Calculated properties

| compound | space group | case | lab value | theory | remark | result |
|---|---|---|---|---|---|---|
| orthorhombic ZrNbSi₄ | Amm2 | - | - | LAK | - | density of states within about 0.2 eV of the Fermi energy 0.389 states/eV per atom |
| orthorhombic WMoP₂I₂ | Pmc2₁ | -1% uniaxial deformation along [001] | - | rev-vdW-DF2 | - | atomic volume 22.1 Å³/atom |
| trigonal MgZn₅O₆ | P3̄m1 | -2% uniaxial deformation along [112̄0] | - | WC | - | atomic volume 9.5 Å³/atom |
| monoclinic MgZn₂O₃ | Cm | ε_biax = -1% in the (001) plane | MgZn2O3 (alloy, P63mc): band gap 3.99 eV (film, optical transmission) | PBE | - | theoretical electronic band gap 1.39 eV |
| rhombohedral MgInAlO₄ | R3m | at 6 GPa | - | r2SCAN+D3(BJ) | - | atomic volume 10.7 Å³/atom |
| Mn2ZrTiO6 | R3 | +1.2% biaxial strain in the (0001) plane | - | MACE-MPA-0 (machine-learned potential) | not the ground state | E_strain 3.392 meV atom⁻¹; mean in-plane stress (negative in compression) 3.715 GPa |
| Ti2N2O | Cmc21 | - | - | mBJ | - | electron effective mass m* 1.03 m_e |
| monoclinic Mn₂Rh₂SbIn₃ | Pm | - | - | MACE-MPA-0 (machine-learned potential) | - | atomic volume 18.4 Å³/atom |